body-centered cubic molybdenum | r²SCAN | volume per atom 15.6 Å³ per atom; vs measured: volume = 15.57 Å³/atom (diffraction)
orthorhombic titanium oxybromide in Pmmn, sheet, 2-layer-thick film | rev-vdW-DF2 | DOS within ~0.2 eV of EF 0.531 states/eV per atom
GeSb2SeTe3, Cl substituting for Te (next to 3 Sb) in a sheet, 1 in 12 | DFT-LDA (remark: doubtful: the k-points may have missed a band edge, or a crossing of bands) | computed largest eigenvalue gap in the neighborhood of the Fermi level 0.202 eV
monoclinic Zn5S3Se2 in C2 | GGA-PBEsol | volume per atom 20.4 Å³ per atom